Ag3In4 (I4/mmm) by MACE-MPA-0 (machine-learned potential) -> bulk elastic modulus 42 GPa
cubic Fe4Co3Mn (Im-3m, cubic) by DFT (PBEsol) -> C44 140.1 GPa, largest local magnetic moment (spin contribution) 2.569 μB
rhombohedral NbGe2Sb (R3m, rhombohedral) by DFT-LDA -> E_f 0.1 eV per atom
tetragonal BaPbZr2O6 (P4/mmm, tetragonal) by DFT (PBEsol) -> lowest Γ-point phonon frequency excluding acoustic modes (imaginary reported as negative) -97.63 cm^-1
monoclinic PtNiAl2 (P2_1, monoclinic), (010) biaxial strain, ε = -0.8% by SCAN -> cell volume per atom 13 Å³/atom
monoclinic Na2CO3, (010) biaxial strain, ε = +3% by DFT (PBE) -> lattice parameter a 9.228 Å, b-axis length 5.259 Å, lattice constant c 6.328 Å, calculated density 2.345 g/cm3, mean distance to the closest neighbouring atom 1.697 Å, shortest bond length from C to its first coordination sphere 1.301 Å [expt.: Na2CO3 (C2/m): a = 8.92, b = 5.245, c = 6.05 Å (single crystal, 295 K, single-crystal X-ray diffraction, on the paper's own axes); unstrained Na2CO3 (monoclinic, C2/m): density 2.533 g/cm³ (293 K)]
tetragonal Sr2HfRuO6 (I4/m, tetragonal), (100) biaxial strain, ε = -1% by DFT (PBE) -> net spin moment 0.2 Bohr magnetons per atom
tetragonal PtFeCo3Ni3 (P4mm, tetragonal), (001) biaxial strain, ε = -1% by PET-OMat-S (machine-learned potential) -> strain energy per atom 1.868 meV per atom, mean in-plane stress (negative in compression) -2.636 GPa